Computed values

Mg2Cu3Zn [P6_3/mmc] by HSE06 → density of states within about 0.4 eV of the Fermi energy 0.293 states/eV per atom
SnSi2Ge3 [Cmc21] by PBEsol → E_f 0.07 eV/atom
MoRuAl4 [Cmmm], (100) surface, 9.0 Å film by vdW-DF-C09 → WF 4.30 eV
dithallium carbonate [C2/m], (001) face, 19.2 Å thick by r2SCAN → ionization energy 5.78 eV
Cd5Hg3Se4Te4 [Pm], Cl substituting for Te (site 1 of 4), 1 in 8 by r2SCAN (remark: doubtful) → substitution energy -0.11 eV
CsVI3 [P63/mmc] by r2SCAN (remark: not the ground state) → V/N 40.6 Å³ per atom; vs measured: volume 38.72 Å³/atom (diffraction)
Pb3Sn2Se4Te [R3m], (11-20) face, 4.3 Å thick by LDA (remark: doubtful: it includes the strain energy of another functional's geometry) → surface energy γ 0.31 J/m2
face-centered cubic platinum, (311) face, 5.9 Å thick by BEEF-vdW → surface energy γ 1.79 J/m2; vs measured: Pt (Fm-3m): mean surface energy 2.28 J/m² (at the melting point)
Ta2MoIr3 [Pmc21] by r2SCAN → density of states within about 0.4 eV of the Fermi energy 0.562 states/eV per atom, energy of mixing ΔE_mix (reference states: MoIr and TaIr, both in space group Pmma) -26.19 meV per atom
La4Sc [I4/mmm], (110) face, 5.1 Å thick by r2SCAN+SOC → surface energy γ 0.79 J/m2
Sc3PtC [Imma], neutral Sc-on-Pt antisite, 30-atom cell, from the pure elements by PBEsol → defect formation energy 3.33 eV
Tl2RuCl2Br4 [C2/m], (110) face, 11.3 Å thick by PET-OMat-S (machine-learned potential) → surface energy γ 0.02 J/m2